crystal & symmetry & case & theory & remark & result & observed \\
\hline
orthorhombic CaSO$_{4}$ & Pmn2$_{1}$ & - & hybrid DFT (HSE06) & - & volume per atom 13 Å³/atom & CaSO4 (Cmcm): volume = 12.63 Å³/atom (diffraction) \\
tetragonal KCu$_{2}$As$_{2}$ & I4/mmm & - & SG4 & without LO-TO splitting & highest Γ-point phonon frequency 204 cm⁻¹ & - \\
Ge3SnO8 & C2/m & - & DFT (r2SCAN) & - & bulk modulus K 238 GPa & - \\
trigonal Hf$_{3}$TaAl$_{2}$C$_{2}$ & P3m1 & - & PET-MAD-S 1.6 (machine-learned potential) & - & formation energy from the elements -0.7 eV per atom & - \\
trigonal B$_{3}$PAsSb & P3m1 & under 4 GPa & DFT (PBEsol) & - & minimum optical phonon frequency ω$_{min}$ at the Γ point (imaginary modes negative) 100.7 cm⁻¹; lattice thermal conductivity at 300 K, averaged over x, y and z 219.2 W m-1 K-1; κ$_{lat}$ ⊥ c at 300 K 269.2 W m-1 K-1; lattice thermal conductivity κ$_{L}$ along c at 300 K 119.1 W m-1 K-1; directionally averaged lattice thermal conductivity at 300 K without isotope scattering 256.0 W m-1 K-1 & - \\
tetragonal LiAg$_{4}$Br$_{5}$ & I4/m & - & DFT (r2SCAN) & - & minimum optical phonon frequency ω$_{min}$ at the Γ point (imaginary modes negative) 35.90 cm⁻¹ & - \\
PdPt2Sb2 & R-3m & +2% uniaxial strain along [1-100] & DFT (r2SCAN) & without LO-TO splitting & highest Γ-point phonon frequency 180 cm⁻¹ & - \\
trigonal Y$_{2}$O$_{2}$Se & P$\bar{3}$m1 & (0001) in-plane biaxial strain of +1.2% & DFT (PBEsol) & - & computed E$_{g}$ 2.1 eV & - \\
orthorhombic BeCd$_{3}$Te$_{2}$Se$_{2}$ & Cmm2 & - & DFT (PBEsol) & - & volume per atom 28 Å³/atom & - \\
tetragonal BaMn$_{2}$Sn$_{2}$ & I4/mmm & - & hybrid DFT (HSE06) & - & volume per atom 27 Å³/atom & - \\
tetragonal MoCoNi$_{2}$Al$_{2}$ & I4/mmm & - & DFT (r2SCAN) & doubtful & bulk modulus K 192 GPa & - \\
beta-SrCN$_{2}$ & - & - & DFT (LDA) & - & computed E$_{g}$ 2.9 eV & - \\